wurtzite GaN [#186] (+2% strain along [1-100], no Poisson relaxation) was studied in GW (G0W0@PBE), where its computed E_g (direct) equals 2.325 eV. Experimentally, unstrained GaN (P63mc) has a band gap of 3.39 eV (bulk).
Ag2TaNbO6 [C2] was studied in HSE06@PBE, where its computed E_g (direct) equals 3.151 eV.
Within HSE06@PBE, tetragonal Ba2Hf3O9Pb [#123] is found to have a computed E_g (direct) of 4.787 eV.
Within PBE0, hexagonal BiO3Sc [#194] is found to have a computed E_g (direct) of 3.567 eV.
Within PBE+D3, monoclinic MgO3Si [#8] ((100) biaxial strain, ε = -1.5%) is found to have a computed E_g (direct) of 1.331 eV. In the lab, unstrained MgO3Si (enstatite, Pbca) shows a band gap of 8.8 eV (300 K, normal-incidence specular reflectance).
Within HSE06@PBE, monoclinic MoS2Se2W [#8] (uniaxially strained by +1.6% along [010]) is found to have a computed E_g (direct) of 1.828 eV. Experimentally, MoS2Se2W (alloy, P63/mmc) has an optical gap of 1.74 eV (nanostructure, UV-Vis absorbance).
Within GW (G0W0@PBEsol), GaAlBN3 [P3m1] is found to have a computed E_g (direct) of 4.594 eV.
orthorhombic O6Si2Zr [#21] (uniaxially strained by -1% along [010]) was studied in HSE06@PBE, where its computed E_g (direct) equals 6.991 eV.
Within HSE06, rhombohedral MgTe5Zn4 [#160] is found to have a computed E_g (direct) of 2.400 eV.
In3GaAl2N6 [Cm] (-3% uniaxial strain along [100]) was studied in LDA (VWN), where its computed E_g (direct) equals 0.698 eV.
Within HSEsol, orthorhombic GeHfO4 [#65] (sheared by +1.8% between the [001] and [100] axes) is found to have a computed E_g (direct) of 3.194 eV.
Within PBE0, rhombohedral S3Sb2 [#166] is found to have a computed E_g (direct) of 1.103 eV. In the lab, S3Sb2 (Pnma) shows a smallest direct gap of 1.72 eV (single crystal, direct, optical absorption).
tetragonal O2Zr [#137] was studied in PBEsol, where its computed E_g (direct) equals 4.116 eV. As measured, O2Zr (tetragonal, P42/nmc) has a smallest direct gap of 5.87 eV (film, nanostructure, 5 nm layers in Al2O3 nanolaminate, Al2O3 absorption subtracted, optical transmission and reflection).
Within LAK, monoclinic Cd5Se8Zn3 [#8] is found to have a computed E_g (direct) of 1.453 eV.
tetragonal AlLa2O6Sc [#123] (pressurized to 4.5 GPa) was studied in PBEsol, where its computed E_g (direct) equals 2.850 eV.
monoclinic BiNaO6Ti2 [#12] ((100) biaxial strain, ε = +1%) was studied in PBE, where its computed E_g (direct) equals 2.881 eV. In the lab, unstrained Na0.5Bi0.5TiO3 (alloy, R3c) shows an optical gap of 3.03 eV (ceramic, UV-visible).
SnSiO4 [I-4] was studied in HSE06@PBE, where its computed E_g (direct) equals 5.171 eV.
Within HSE06, monoclinic O5SbTa [#6] is found to have a computed E_g (direct) of 3.850 eV.
Within HSE06, Sc3GaN4 [Pmmm] is found to have a computed E_g (direct) of 1.564 eV.
monoclinic GeSi7 [#8] was studied in PBE+SOC, where its computed E_g (direct) equals 0.875 eV.
A two-dimensional crystal of SSe5Sn3 was studied in HSE03, where its computed E_g (direct) equals 1.341 eV.
defect chalcopyrite CdGa2Se4 was studied in HSE06, where its computed E_g (direct) equals 2.416 eV. In the lab, CdGa2Se4 (I-4) shows a smallest direct gap of 2.32 eV (thiogallate, 300 K, allowed transition, optical).
Within PBE+D3, alpha-quartz O2Si [#154] (uniaxially strained by -1.2% along [0001]) is found to have a computed E_g (direct) of 6.081 eV. Experimentally, unstrained O2Si (P42/mnm) has an optical gap of 8.75 eV (single crystal, 290 K, optical absorption threshold).
1T-HfS2 was studied in vdW-DF2, where its computed E_g (direct) equals 1.825 eV.
Within GW (G0W0@PBE), monoclinic B3N2P [#8] is found to have a computed E_g (direct) of 2.573 eV.
Within PBE, trigonal GaIn2N4Sc [#156] (pressurized to 5 GPa) is found to have a computed E_g (direct) of 0.948 eV.
Within HSE06@PBE, monoclinic GeO4Si [#4] is found to have a computed E_g (direct) of 6.258 eV.
Within LDA+SOC, a two-dimensional crystal of MoTe8W3 is found to have a computed E_g (direct) of 0.951 eV.
trigonal HgSe2Zn [#156] ((10-10) biaxial strain, ε = -1.6%) was studied in HSE06, where its computed E_g (direct) equals 0.785 eV.
Within PBE, rhombohedral Al4As4In3P3 [#160] is found to have a computed E_g (direct) of 0.862 eV.
Within HSE06, orthorhombic BaBrPPb [#25] (using the BaPbPI cell parameters) is found to have a computed E_g (direct) of 1.663 eV.
monoclinic Cl3Li2N3NaSc3 [#8] ((010) biaxial strain, ε = +1.2%) was studied in optB88-vdW, where its computed E_g (direct) equals 3.542 eV.